Computed values

LiCaSb (P-62m)
functional: DFT (r2SCAN)
E_f: -1.10 eV atom⁻¹

Al4CO4 (#36)
functional: DFT (r2SCAN)
volumetric mass density: 2.74 g/cm^3
energy relative to competing phases: 37 meV atom⁻¹
cohesive energy per atom: 6.18 eV atom⁻¹

Cr4FeCsSe8 (#12)
functional: DFT (r2SCAN)
volumetric mass density: 5.46 g/cm^3
cohesive energy per atom: 3.68 eV atom⁻¹
DOS(EF): 0.079 per eV per atom

CuTl4O2I2 (#69)
functional: r2SCAN+rVV10
E_f: -0.66 eV atom⁻¹

Fe2N5H9 (#155)
functional: DFT (r2SCAN)
volumetric mass density: 2.10 g/cm^3
energy relative to competing phases: 113 meV atom⁻¹
cohesive energy per atom: 3.57 eV atom⁻¹

Co2B2O5 (P-1)
functional: DFT (r2SCAN)
volumetric mass density: 4.20 g/cm^3

TiK2P2 (#122)
functional: DFT (r2SCAN)
atomic volume: 27.4 Å³ per atom

Cr3Co2O12 (#177), no spin
functional: r2SCAN+U
E_f: -1.30 eV atom⁻¹

Ba5Bi2O9(O2) (Amm2)
functional: DFT (r2SCAN)
atomic volume: 17.1 Å³ per atom

PbCdS2 (R-3m)
functional: r2SCAN+rVV10
volumetric mass density: 6.94 g/cm^3
energy relative to competing phases: 34 meV atom⁻¹
cohesive energy per atom: 3.34 eV atom⁻¹

AgVF4 (P21/c)
functional: r2SCAN+U
largest atom-resolved magnetic moment: 1.52 Bohr magnetons
saturation magnetization: 0.29 T
FM stabilisation energy against the most favourable competing order: 0.0 meV per magnetic atom

NiW2C2 (#139)
functional: DFT (r2SCAN)
net spin moment: 0.00 Bohr magnetons per atom

AgCs3Cl4 (#217)
functional: DFT (r2SCAN)
net spin moment: 0.00 Bohr magnetons per atom

V2FeMgO8 (#2)
functional: r2SCAN+U
atomic volume: 11.8 Å³ per atom

paraelectric TaLiO3
functional: DFT (r2SCAN)
volumetric mass density: 7.39 g/cm^3
energy relative to competing phases: 17 meV atom⁻¹
cohesive energy per atom: 6.54 eV atom⁻¹
expt.: TaLiO3 (R3c): density 7.35 g/cm³ (powder, 293 K)

RhO2H (#14)
functional: DFT (r2SCAN)
volumetric mass density: 6.84 g/cm^3
cohesive energy per atom: 4.38 eV atom⁻¹

ordered SrMnSb0.5As1.5 (#44)
functional: r2SCAN+rVV10
energy gain of the most stable altermagnetic configuration over the lowest non-altermagnetic one: 0.8 meV per magnetic atom
mean altermagnetic spin-splitting energy ⟨ΔE⟩: 0.006 eV

ThAl2CaO6 (#31)
functional: PBEsol, at 300 K with vibrations
PBEsol volume at 300 K including vibrational effects: 10.56 Å³ per atom

SrPd2ZnGa (I4mm)
functional: DFT (r2SCAN)
volumetric mass density: 7.25 g/cm^3
cohesive energy per atom: 3.51 eV atom⁻¹
DOS(EF): 0.57 per eV per atom

NaBe2BO3F2 (#5)
functional: r2SCAN+rVV10
volumetric mass density: 2.51 g/cm^3
energy relative to competing phases: 4 meV atom⁻¹
cohesive energy per atom: 5.85 eV atom⁻¹

InCdZr5Lu (#123)
functional: r2SCAN+rVV10
atomic volume: 22.5 Å³ per atom

Al4NiCe (#63)
functional: DFT-PBE
B0: 91 GPa

NiSi (#59)
functional: DFT (r2SCAN)
elastic shear modulus: 81 GPa
Young modulus: 212 GPa
expt.: NiSi (Pnma): Young's modulus 132 GPa (average in polycrystalline thin film)

CoO2 (Pnma)
functional: DFT (r2SCAN)
atomic volume: 9.2 Å³ per atom
expt.: CoO2 (Cm): volume 10.12 Å³/atom (diffraction)

TcP3 (#11)
functional: DFT (r2SCAN)
volumetric mass density: 5.31 g/cm^3
energy relative to competing phases: 239 meV atom⁻¹
cohesive energy per atom: 4.39 eV atom⁻¹
DOS(EF): 0.35 per eV per atom

SrCaF4 (P4/nmm)
functional: DFT (r2SCAN)
calculated band gap: 7.37 eV

CdAs2 (#98)
functional: r2SCAN+rVV10
volumetric mass density: 5.83 g/cm^3
energy relative to competing phases: -25 meV atom⁻¹
cohesive energy per atom: 2.62 eV atom⁻¹
expt.: density 5.8 g/cm³ (directly measured)

Cu2O(PO4) (C2/c)
functional: DFT (r2SCAN)
net spin moment: 0.12 Bohr magnetons per atom

Ca(BH4)2 (Cm)
functional: DFT (r2SCAN)
net spin moment: 0.00 Bohr magnetons per atom

Ir2RhMnO5F3 (#31)
functional: r2SCAN+U
calculated band gap: 0.00 eV

RbSiF5 (I-4)
functional: hybrid DFT (HSE06)
calculated smallest direct band-gap energy Eg,dir: 8.74 eV
volumetric mass density: 2.82 g/cm^3

Fe6Mn2O11 (#3)
functional: r2SCAN+rVV10
volumetric mass density: 5.26 g/cm^3
energy relative to competing phases: 93 meV atom⁻¹
cohesive energy per atom: 5.28 eV atom⁻¹